Simulation summary

According to PBE0, In2AsSb [P3m1] has a calculated band gap of 0.68 eV. When InAs0.50Sb0.50 (alloy, zinc blende, F-43m) is measured, the band gap is 0.11 eV (film, 5 K, magneto-infrared transmission).

According to HSE06+D3(BJ), the wurtzite zinc selenide(10-10) surface (7.0 Å thick layer) has a calculated band gap of 2.85 eV. In the lab, bulk ZnSe (wurtzite, P63mc) shows a band gap of 2.8 eV (300 K, direct).

According to r²SCAN, the GaAl2Sb3(010) surface [Imm2, #44] (6.5 Å thick layer) has a calculated band gap of 0.00 eV.

At the PBEsol level, the beta-NaFeO2-type zinc germanium nitride(100) surface (8.1 Å thick layer) shows a calculated band gap of 1.08 eV. In the lab, bulk ZnGeN2 (Pna21) shows a band gap of 3.2 eV.

According to RPBE, the bcc tungsten(111) surface (7.4 Å thick layer) has a calculated band gap of 0.00 eV. When bulk W (Im-3m) is measured, the band gap is 0 eV (a metal, no gap).

According to PW91, ordered Mg0.75Zn0.25S [Pm-3m, #221] (remark: doubtful: the gap is so narrow that the bands may be crossed or inverted) has a calculated band gap of 0.12 eV.

According to PBEsol+D3(BJ), the fluorite-type barium chloride(110) surface (15.5 Å thick layer) has a calculated band gap of 5.36 eV.

At the rev-vdW-DF2 level, an atomically thin sheet of ordered Sn0.5Ge0.5STe shows a calculated band gap of 0.00 eV.

According to HSE06@PBE, Hg2SiO4 [Fddd, #70] has a calculated band gap of 2.90 eV.

At the GLLB-SC level, an atomically thin sheet of ordered Hf0.5Zr0.5Se1.25S0.75 shows a calculated band gap of 1.38 eV.

According to PBE+D3(BJ), ordered Sb2S1.5Se1.5 [Pmn21, #31] has a calculated band gap of 0.93 eV. Experiment gives Sb2S1.5Se1.5 (alloy, Pnma) a band gap of 1.33 eV (nanostructure, optical absorption).

According to r²SCAN+rVV10, AlB2P3 [I-4m2] has a calculated band gap of 0.84 eV.

According to HSE06, the wurtzite mercury telluride(11-20) surface [P63mc, #186] (4.6 Å thick layer) has a calculated band gap of 2.32 eV. When bulk HgTe (F-43m) is measured, the band gap is 0 eV (a semimetal, at an unstated temperature).

According to HSE06@PBE, K2ZnS2O6 [R-3m, #166] has a calculated band gap of 5.74 eV.

According to HSE06@PBE, the (11-20) surface of CaMg2Bi2 [P-3m1] (7.1 Å film) has a calculated band gap of 0.87 eV.

At the PBE level, ordered Cd0.8Zn0.2S0.6Se0.4 [Cm, #8] shows a calculated band gap of 0.74 eV.